Simulation summary

At the LDA level, B1 HfN shows a volume per atom of 11.2 Å^3/atom. Experiment gives it a volume of 11.53 Å³/atom (diffraction).
According to HSE03, a sheet of SnPbPt2S3Se5 (remark: doubtful) has an electron affinity of 5.32 eV.
At the r2SCAN level, a (010)-oriented surface of MnPd4Zn [P21/m, monoclinic] (t_film = 8.3 Å) (remark: not the ground state) shows a D(E) averaged from about 0.2 eV below to about 0.2 eV above E_F of 0.288 states/eV per atom and a largest local magnetic moment (spin contribution) of 4.282 Bohr magnetons.
At the vdW-DF-C09 level, a sheet of LuLaTe6 [Amm2] (2 layers) shows a work function Φ of 5.08 eV.
According to PBE, a neutral H interstitial in WSn3S8 [R-3m] (24-atom cell, from the pure elements) has an E_form of -0.38 eV.
At the LAK level, a (11-20) slab of AlBAs2 (film thickness ~9 Å, {110}-oriented with respect to the parent cubic axes, P in place of the outermost As) shows a VBM depth below vacuum of 5.27 eV.
According to r2SCAN, a (11-20)-oriented surface of PdHfO3 [R-3, rhombohedral] (t_film = 8.2 Å) (remark: doubtful: it includes the strain energy of another functional's geometry) has a surface energy σ of 0.04 J/m^2.
According to PBEsol, HfZr3CN3 [Amm2] (remark: doubtful: it includes the strain energy of another functional's geometry) has an alloy formation enthalpy from the Cmmm parent compounds HfZr3N4 and HfZr3C4 of -31.25 meV atom⁻¹.
According to vdW-DF-cx, a neutral Pd-on-Pt antisite defect in L12 Pd3Pt (32-atom supercell) has a D(E) averaged from about 0.4 eV below to about 0.4 eV above E_F of 1.547 states/eV per atom.
According to r2SCAN, Na2Ti3Cl8 [R3m, rhombohedral] has a lattice parameter a of 6.891 Å and a lattice constant c of 20.31 Å. Experiment gives it a = 6.991, c = 20.311 Å (diffraction).
According to PBE, Co9S8 [I4/mmm, tetragonal] has a D(E) averaged from about 0.4 eV below to about 0.4 eV above E_F of 0.448 states/eV per atom.
According to r2SCAN, a neutral Sn vacancy (site 3 of 3) in SnSiGe2 [P3m1] (36-atom cell) (remark: doubtful) has a total magnetization of the cell of 0.462 Bohr magnetons and a largest local magnetic moment (spin contribution) of 0.054 Bohr magnetons.